DFT results

r²SCAN linear response, Monte Carlo predicts that CoKO2 [P4/nmm] has a Néel temperature by linear response of 241 K.
r²SCAN+U gives Cr2FO3 [P2_1] a density of 4.75 g/cm³ and a states at Fermi level of 0.306 per eV per atom.
r²SCAN+U predicts that Co3CrLi4O8 [R-3m] has a volume of 8.1 Å³ per atom.
Measurements on F6Li2Pd (P21/c) find a volume of 10.73 Å³/atom (diffraction). r²SCAN+rVV10 gives F6Li2Pd [P4_2/mnm] a volume of 10.4 Å³ per atom.
r2SCAN gives LiMnTe2 [I4_1/amd] a largest atomic moment of 4.14 μB, a magnetisation of 0.48 T, a size of the spin polarisation at Fermi level of 100 % and a lead of parallel spins over the best other order of 37.1 meV per magnetic atom.
Measurements on CsNO3 (P31) find a bulk modulus of 19.2 GPa. r²SCAN+rVV10 gives CsNO3 (cesium nitrate) [R3m] a bulk modulus of 20 GPa.
r2SCAN predicts that BaGe2Zn2 [I4/mmm] has a density of 6.35 g/cm³, a cohesive energy of 2.99 eV/atom and a states at Fermi level of 0.155 per eV per atom.
r2SCAN gives CoCsK2O2 [I4/mmm] a density of 3.72 g/cm³, an energy above competing phases of -24 meV/atom and a cohesive energy of 3.35 eV/atom.
r2SCAN gives B6Be2Ta [P6_3/mmc] a net magnetic moment of 0.00 μB per atom.
r²SCAN+rVV10 predicts that KPd3Te3 [Immm] has a formation energy of -0.43 eV per atom.
HSE06 gives AuCl2Tl [Pnma] a theoretical band gap of 3.47 eV.
HSE06 predicts that Ag2TeS3 [P63cm] has a theoretical band gap of 1.90 eV.
HSE06 gives half-Heusler RuSbTa a theoretical least direct gap of 2.61 eV.
PBE gives UOs2Si2 [I4/mmm] a formation energy of -0.52 eV per atom.
r²SCAN+rVV10 gives Bi2CdSe4 [Fd-3m] a net magnetic moment of 0.00 μB per atom.
r2SCAN predicts that Sr5Cr4O9 [Immm] has a volume of 13.9 Å³ per atom.
r2SCAN gives CaCsF7Zr [Cmcm] a net magnetic moment of 0.00 μB per atom.
r²SCAN+U gives Cl5CoMo [Cmcm] a density of 2.93 g/cm³ and an energy above competing phases of 37 meV/atom.
In experiments on CdIn2Se4 (P-42m), the smallest direct gap is 1.72 eV (photocurrent spectral response in a photoelectrochemical cell). HSE06 gives CdIn2Se4 [I-42m] a theoretical least direct gap of 1.66 eV.
Experiment gives CsF2Li (C2/c) a volume of 17.88 Å³/atom (diffraction). r2SCAN gives CsF2Li [Fd-3m] a volume of 17.7 Å³ per atom.
r²SCAN+U+rVV10 gives Cl5K2Mn [P4/mmm] a density of 2.30 g/cm³.
HSE06 predicts that O5Sc2Tc [C2/m] has a theoretical least direct gap of 3.26 eV and a density of 4.87 g/cm³.
r2SCAN predicts that UPtAsH [P3m1] has a formation energy of -0.80 eV per atom.
r²SCAN+U gives SrNi2(PO4)2·2H2O [C2/m] a density of 3.95 g/cm³.
r2SCAN gives MgTiF6 (magnesium hexafluorotitanate) [Imma] a net magnetic moment of 0.00 μB per atom.
PBE predicts that Pd2Pt5Rh [I4/mmm] has a volume of 15.3 Å³ per atom.
Experimentally, PdBi (P63/mmc) has a volume of 22.04 Å³/atom (diffraction). the learned potential PET-MAD, at its own relaxed structure and not DFT's gives PdBi [R3] a volume in a learned potential, at its own relaxed structure of 21.72 Å³ per atom, a formation energy in a learned potential, at its own relaxed structures of -0.214 eV per atom and an energy above rivals in a learned potential, at its own relaxed structures of 89 meV per atom.
HSE06 predicts that Ag2Br6Ni [R-3] has a theoretical band gap of 0.00 eV.
PBE gives BBeNi3Tm [P6/mmm] (remark: 4f moments left out) a net magnetic moment of 0.00 μB per atom.
HSE06 predicts that Cs2MgSi4 [I222] has a theoretical band gap of 1.79 eV.
r²SCAN+U, with Eu²⁺ and U = 5 eV predicts that EuBrF (europium fluorobromide) [R-3m] has a band gap with the 4f electrons by r2SCAN+U of 2.92 eV.
r2SCAN gives La4Ni3O9 [Immm] a volume of 12.8 Å³ per atom.